Simulation summary

With DFT-PBEsol, we obtain for LiInS$_{2}$ (space group P3m1) an elastic constant C13 of 19.99 GPa, an elastic constant C33 of 49.59 GPa and an elastic constant C44 of 10.12 GPa.

Calculations on Ca2TiSnO6 (space group Amm2) with rigid-ion Morse (force field) (remark: doubtful; without LO-TO splitting) yield a top optical phonon of 836 cm⁻¹.

With DFT-PBEsol, we obtain for TiRu (space group Pm-3m) (on the lattice of VRu) a density of states within about 0.2 eV of the Fermi level of 0.260 states/eV per atom, a mean Fermi velocity of 7.511 10⁵ m/s, a Drude plasma energy (mean over directions) of 5.552 eV and a resistivity times mean free path, ρλ (mean over directions) of 12.55 10⁻¹⁶ Ω m².

Calculations on ordered Cd$_{0.25}$Zn$_{0.75}$Te (space group Amm2) with DFT-r2SCAN yield a mean electron mass of 0.10 electron masses.

With DFT-PBEsol, we obtain for Nb$_{4}$VC$_{5}$ (space group R-3m) (at a pressure of 2 GPa) a volume of 10.5 Å³ per atom.

With r2SCAN+D3(BJ), we obtain for BeBrCl (space group Ima2) (+1% axial strain in the [001] direction) an energy relative to the unstrained cell of 0.029 meV/atom and a uniaxial stress, positive in tension of 0.104 GPa.

Calculations on ordered Si$_{1.5}$Ge$_{0.5}$C (space group P6$_{3}$mc) with rev-vdW-DF2 yield a computed band gap of 0.00 eV.

When AgInS2 (I-42d) is measured, a = 5.828, c = 11.19 Å (chalcopyrite, L.T., 298 K) and the density is 5 g/cm³ (chalcopyrite, low-temperature form). Calculations on chalcopyrite AgInS2 (space group I-42d) with DFT-PBEsol yield a lattice constant a of 5.801 Å, a lattice constant c of 11.34 Å, a density of 4.992 g/cm³, a mean distance to the nearest neighbour of 2.486 Å and a shortest distance from Ag to another atom of 2.508 Å.

Calculations on InAlPBi (space group R3m) (biaxial ε$_{∥}$ = -4.5%, (0001) plane) with DFT-PBEsol yield a lattice constant a of 4.128 Å, a lattice constant c of 21.70 Å, a density of 5.939 g/cm³, a mean distance to the nearest neighbour of 2.470 Å, a shortest distance from P to its first shell of neighbours of 2.352 Å and a longest distance from P to its first shell of neighbours of 2.538 Å.

Calculations on Ti$_{3}$Ta$_{3}$Al$_{2}$C$_{4}$ (space group P3m1) with DFT-PBEsol yield a density of states within about 0.4 eV of the Fermi level of 0.319 states/eV per atom.

Calculations on ZrMoN$_{2}$ (space group P-6m2) with DFT (LDA) yield a density of states within about 0.2 eV of the Fermi level of 0.520 states/eV per atom and a mean Fermi velocity of 2.763 10⁵ m/s.

With PBEsol+SOC, we obtain for rock-salt YSe (space group Fm-3m) a density of states within about 0.2 eV of the Fermi level of 0.508 states/eV per atom and a mean Fermi velocity of 8.334 10⁵ m/s.

Calculations on CSn2N4 (space group Pm) with DFT-PBEsol yield a volume of 12.6 Å³ per atom.

Calculations on δ′-Ti2N (space group I41/amd) (-1.5% biaxial strain in the (100) plane, other dimensions held) with PET-OMat-S (machine-learned potential) yield an energy relative to the unstrained cell of 7.776 meV/atom and a mean in-plane stress, positive in tension of -6.701 GPa.

Calculations on VSiC$_{2}$ (space group P6$_{3}$mc) with r2SCAN+rVV10 yield a density of states within about 0.2 eV of the Fermi level of 0.464 states/eV per atom.

Calculations on ordered W$_{0.5}$Mo$_{0.5}$ (space group Cmmm) (biaxial ε$_{∥}$ = +2%, (100) plane) with DFT-PBEsol yield a longest distance from W to its first shell of neighbours of 2.750 Å and a strain normal to the (100) plane of -1.298 %.

Calculations on EuNi$_{2}$Bi$_{2}$ (space group P4/nmm) with PBE+U yield a computed gap between filled and empty bands at the mesh's k-points, which can be wider than the band gap (0 if under 0.1 eV) of 0.00 eV.

With DFT (LDA), we obtain for WGeSi (space group Cm) an energy of formation of -0.21 eV per atom.

With PET-MAD-S 1.6+D3(BJ) (machine-learned potential), we obtain for Ga2Al2As3Bi (space group Pm) (+1% uniaxial strain along [100]) a volume of 24.8 Å³ per atom.

With DFT-PBEsol, we obtain for Y$_{3}$Sc$_{2}$InN$_{6}$ (space group Cm) an energy of formation of -1.57 eV per atom.

Calculations on Sn$_{2}$GeSiO$_{8}$ (space group I-4) (biaxial ε$_{∥}$ = +1.5%, (100) plane) with DFT-PBEsol yield a computed band gap of 1.44 eV.

Experimentally, SnSe (Pnma) has a formation enthalpy of -86.4 kJ/mol. With DFT (LDA), we obtain for α-SnSe (space group Pnma) (remark: doubtful: it includes the strain energy of another functional's geometry) an energy of formation of -0.41 eV per atom.

As measured, unstrained VB (Cmcm) has a volume of 9.16 Å³/atom (295 K, diffraction). With PET-OMat-S (machine-learned potential), we obtain for VB (space group Fm-3m) (-2.25% axial strain in the [110] direction) a volume of 9.7 Å³ per atom.

With PET-MAD-S 1.6 (machine-learned potential), we obtain for In$_{3}$Al$_{3}$P$_{2}$Sb$_{4}$ (space group P3m1) an elastic constant C44 of 22.31 GPa, a Poisson's ratio (Hill average) of 0.289, a Vickers hardness (empirical estimate) of 3.864 GPa, a longitudinal speed of sound in a polycrystal of 4.307 km/s, a transverse speed of sound in a polycrystal of 2.344 km/s and an elastic Debye temperature of 253.5 K.

With vdW-DF, we obtain for ZnSiSb$_{2}$ (space group P4/mmm) (with the lattice vectors of ZnSiBi$_{2}$) a density of states within about 0.2 eV of the Fermi level of 0.495 states/eV per atom.

Calculations on ordered Sc$_{0.75}$Al$_{0.25}$N (space group Pmmm) (biaxial ε$_{∥}$ = +1.5%, (100) plane) with DFT (LDA) (remark: doubtful: the gap is so narrow that the bands may be crossed or inverted) yield a computed smallest direct gap of 0.118 eV.

Calculations on CdMnSe$_{2}$ (space group I-42d) with DFT-PBE yield a volume of 27.1 Å³ per atom.

With WC, we obtain for FeCo$_{2}$NiB$_{2}$ (space group Cm) (biaxial ε$_{∥}$ = +2%, (010) plane) a spin polarisation near the Fermi level of -46.79 % and a largest spin moment on one atom of 1.957 μB.

With DFT-PBE, we obtain for ordered Sn$_{0.5}$Si$_{0.5}$O$_{2}$ (space group Cmmm) (at a pressure of 2 GPa) a lowest optical phonon at the zone centre (negative if imaginary) of 137.2 cm⁻¹.

Calculations on MoWSe4 (space group P-6m2) with PBE+D3(BJ) yield an energy of formation of -0.61 eV per atom.

With DFT (LDA), we obtain for Sn4S7Se (space group R3m) an elastic constant C33 of 93.63 GPa, an elastic constant C44 of 25.74 GPa, a Poisson's ratio (Hill average) of 0.237, a longitudinal speed of sound in a polycrystal of 4.141 km/s, a transverse speed of sound in a polycrystal of 2.429 km/s and an elastic Debye temperature of 282.5 K.

Experiment gives Cd0.5Zn0.5S0.5Se0.5 (wurtzite, P63mc) a band gap of 2.43 eV (film, 300 K, optical transmission). With RPBE, we obtain for CdZnSSe (space group Pmm2) a computed band gap of 1.19 eV.